DFT results

Within RPBE, the (010) face of CaAuSn intermetallic (Imm2) (slab: large) is found to have an energy of hydrogen adsorption with the revised Perdew–Burke–Ernzerhof (RPBE) functional of -0.269 eV.
Experimentally, LaF3 (P-3c1) has a volume of 13.80 Å³/atom (diffraction). LaF3 (P-3c1) (no spin) was studied in r²SCAN, where its average volume per atom equals 13.7 Å³/atom.
Within r²SCAN, a neutral O vacancy (VO) in SrLaZnRuO6 (Pc) (oxygen chemical potential at its upper limit) is found to have a defect formation energy of 3.85 eV.
Within r²SCAN, the (100) face of SrNi4Zn8 intermetallic (I4/mmm) (spin polarization neglected) is found to have a γ_surf of 1.10 J m⁻².
Cd2Sn3O8 (cadmium tin oxide) (C2/m) was studied in r²SCAN, where its calculated density equals 6.67 g cm⁻³, its energy above the lowest-energy combination of other phases equals 41 meV atom⁻¹ and its crystal binding energy relative to isolated atoms equals 4.32 eV atom⁻¹.
Na2MgGeO4 (Pc) was studied in r²SCAN, where its enthalpy of formation equals -2.22 eV atom⁻¹.
Zr2MoO6 (zirconium molybdenum oxide) (P-1) was studied in r2SCAN+U, where its theoretical band gap equals 1.49 eV.
CuCdAlTe3 (Cm) was studied in r2SCAN+rVV10, where its net magnetic moment μ equals 0.00 μB/atom.
SrTi2O5 (strontium titanium oxide) (Cmcm) was studied in r²SCAN, where its high-frequency dielectric constant ε∞ (r2SCAN) equals 5.22.
Hf3V2Ga6 intermetallic (Pmmn) was studied in r²SCAN, where its calculated density equals 9.54 g cm⁻³, its energy above the lowest-energy combination of other phases equals 6 meV atom⁻¹, its crystal binding energy relative to isolated atoms equals 4.63 eV atom⁻¹ and its density of states at the Fermi energy equals 0.41 per eV per atom.
Within r²SCAN, Ag2HgGeS4 (Pc) is found to have a net magnetic moment μ of 0.00 μB/atom.
The (10-11) face of SrRu2O6 (strontium ruthenium oxide) (P-31m) was studied in r²SCAN, where its adsorption energy of atomic hydrogen on a surface anion equals -1.03 eV.